First-principles data

compound	symmetry	method	calculated electronic band gap [eV]	experiment
BaAcScHfO<sub>6</sub>	R3, no. 146	HSE06	5.6	-
Sc<sub>3</sub>CSb	Pm-3m, no. 221	r²SCAN	0.0	-
SrSO<sub>4</sub>·H<sub>2</sub>O	P3<sub>2</sub>, no. 145	DD-r2SCANH with spin-orbit coupling	10.3	-
LaLuAl4	F-43m	r²SCAN	0.0	-
NH4Sn2I5	P31m	HSE06	1.8	-
Cs2BaSrSb2	P4/nmm	HSE06	1.7	-
LuBiTe2S	R3m	HSE06	0.9	-
zinc manganese selenide ZnMnSe<sub>2</sub>	R3m, no. 160	HSE06	2.4	-
cesium silver iodide Cs<sub>3</sub>AgI<sub>4</sub>	I-43m, no. 217	HSEsol	4.1	-
calcium silver bismuth sulfide Ca<sub>2</sub>AgBiS<sub>4</sub>	Fmmm, no. 69	HSE06	1.7	-
rubidium ytterbium bromide RbYbBr<sub>3</sub>	Pnma, no. 62	HSE06	3.1	-
CaFeOS	P6<sub>3</sub>mc, no. 186	HSE06	2.6	band gap = 1.43 eV (polar hexagonal layered, CaZnOS type, powder, diffuse reflectance UV-visible spectroscopy)
Sc-Mg-Pt-Sn compound ScMg<sub>5</sub>Pt<sub>6</sub>Sn<sub>3</sub>	P31m, no. 157	PBE	0.0	-
thallium chromium sulfide TlCrS<sub>2</sub>	R-3m, no. 166	HSE06	0.3	-
potassium iron selenide KFe<sub>2</sub>Se<sub>3</sub>	Cmcm, no. 63	r2SCAN+rVV10	1.1	-
lithium technetium chloride Li<sub>2</sub>TcCl<sub>6</sub>	R-3, no. 148	r²SCAN	2.1	-
Pa-U-Sn compound Pa<sub>2</sub>USn	P4/mmm, no. 123	r²SCAN	0.0	-
Ag2MnGaO4	C2/m	r²SCAN	0.6	-
cesium lithium chloride Cs<sub>3</sub>Li<sub>2</sub>Cl<sub>5</sub>	P-4m2, no. 115	r2SCAN+rVV10	5.8	-
copper nickel oxide CuNi<sub>3</sub>O<sub>4</sub>	C2/m, no. 12	r²SCAN	0.9	-
Tl<sub>2</sub>Ba<sub>2</sub>Ca<sub>2</sub>Cu<sub>3</sub>O<sub>10</sub> (Tl-2223)	-	r²SCAN	0.0	-
stishovite (SiO2)	P42/mnm	HSE06	7.7	optical gap = 8.75 eV (single crystal, 290 K, optical absorption threshold)
Th-Zn-Sn compound Th<sub>3</sub>Zn<sub>2</sub>Sn<sub>4</sub>	I-42d, no. 122	HSE06	0.0	-
Lu<sub>2</sub>NbO<sub>5</sub>(OH)	Cc, no. 9	GW (G0W0 from r2SCAN)	5.3	-